Formula & Space group & System & Functional & Result & expt. \\
\hline
C2 Si1 Zr1 & #186 & substitutional Sc impurity at the Zr site, 12.5% Sc doping & DFT (PBEsol) & lattice constant a 3.332 Å; lattice constant c 10.93 Å; mean distance from the doped site to its 4 nearest neighbours 2.152 Å; change in volume per atom -0.517 % & - \\
SrCaO2 & R-3m & N substituting for O, 1 in 14 & DFT (r2SCAN) & lattice constant a 3.544 Å; lattice constant c 17.30 Å; mean distance from the doped site to its 6 nearest neighbours 2.546 Å; change in volume per atom 0.898 % & - \\
S3 Se3 Sn2 Ta1 & #8 & - & PBE+D3(BJ) & lattice constant a 13.40 Å; lattice constant b 3.613 Å; lattice constant c 8.861 Å; density 5.944 g/cm³; mean distance to the nearest neighbour 2.566 Å; β of the conventional cell 101.9 ° & - \\
InTi2N & P63/mmc & C substituting for N, 12.5% C & DFT (PBE) & lattice constant a 3.110 Å; lattice constant c 14.00 Å; mean distance from the doped site to its 6 nearest neighbours 2.114 Å; change in volume per atom 0.642 % & - \\
Al4 In4 N12 Sc1 Y3 & #156 & substitutional S impurity at the N site (site 4 of 6), 1 out of 12 & DFT (PBEsol) & lattice constant a 6.460 Å; lattice constant c 7.978 Å; mean distance from the doped site to its 6 nearest neighbours 2.486 Å; change in volume per atom 4.556 % & - \\
ilmenite cadmium metastannate & #148 & - & DFT (PBEsol) & lattice constant a 5.482 Å; lattice constant c 14.96 Å; density 7.144 g/cm³; mean distance to the nearest neighbour 2.091 Å; shortest distance between two atoms 2.059 Å & a = 5.453, c = 14.96 Å; CdSnO3 (perovskite type, Pnma): density 7.615 g/cm³ (X-ray cell volume) \\
As1 In2 N1 & #115 & - & DFT (PBEsol) & lattice constant a 3.901 Å; lattice constant c 5.560 Å & - \\
hafnium(IV) carbide & #186 & - & DFT (PBE) & lattice constant a 3.664 Å; lattice constant c 10.82 Å & - \\
cadmium aluminum sulfide & #82 & substitutional Si impurity at the Al site (site 1 of 2), 1 out of 10 & DFT-LDA & lattice constant a 5.559 Å; lattice constant c 9.789 Å; mean distance from the doped site to its 4 nearest neighbours 2.139 Å; change in volume per atom 0.949 % & - \\
Ag2 Cl5 Na3 & #12 & substitutional Mg impurity at the Na site (site 1 of 2), 1 out of 9 & DFT (PBE) & lattice constant a 7.024 Å; lattice constant b 4.062 Å; lattice constant c 16.37 Å; mean distance from the doped site to its 6 nearest neighbours 2.567 Å; change in volume per atom 1.981 % & - \\
B1 O4 Sb1 & #141 & substitutional Mo impurity at the Sb site, 25% Mo doping & DFT (r2SCAN) & lattice constant a 6.249 Å; lattice constant c 5.501 Å; mean distance from the doped site to its 8 nearest neighbours 2.061 Å; change in volume per atom -0.347 % & - \\
4H-zinc monosulfide & - & - & DFT (PBE) & lattice constant a 3.847 Å; lattice constant c 12.59 Å & a = 3.82, c = 12.48 Å (4H) \\